First-principles data

formula & space group & system & functional & remark & result & expt. \\
\hline
MnPtSe$_{3}$S & Pm, #6 & ↑↑↓ spin order & LDA & - & density of states N(E) averaged over approximately E$_{F}$ ± 0.4 eV 0.489 states/eV per atom; spin polarization ratio near the Fermi energy -14.25 %; largest atomic spin magnetic moment 2.560 Bohr magnetons; energy relative to the ferromagnetically initialized state -12.72 meV per Mn atom & - \\
S (sulfur) & P4$_{2}$/mnm, #136 & at 4 GPa & rev-vdW-DF2 & - & mean atomic volume 19.5 Å^3/atom & S (Fddd) at ambient pressure: volume 25.78 Å³/atom (diffraction) \\
KHSe & Cc, #9 & - & PBEsol & - & mean atomic volume 34.1 Å^3/atom & - \\
PdCu & Pnma, #62 & - & r²SCAN & doubtful & density of states N(E) averaged over approximately E$_{F}$ ± 0.4 eV 0.639 states/eV per atom & - \\